{"formula": "α-GaLiO2", "case": "ε = +2.4% along [11-20], all other strain components zero", "measured": "unstrained GaLiO2 (Pna21): band gap 5.6 eV (powder, optical band gap)", "xc": "PBE0@PBE", "computed smallest direct gap [eV]": 6.297}
{"formula": "tetragonal CMn2ReSn", "sg": "P4/mmm", "case": "(001) biaxial strain, ε = +0.5%", "xc": "GGA-PBE", "magnetic moment [μB per atom]": 0.5}
{"formula": "monoclinic Si", "sg": "C2/m", "measured": "Si (diamond, Fd-3m): bulk modulus 97.9 GPa (isothermal)", "xc": "modified Tersoff (force field)", "bulk modulus [GPa]": 89}
{"formula": "orthorhombic GeO4Ti", "sg": "Cmmm", "case": "lattice parameters set to SnGeO4 values", "xc": "MACE-MPA-0 (machine-learned potential)", "bulk modulus [GPa]": 136}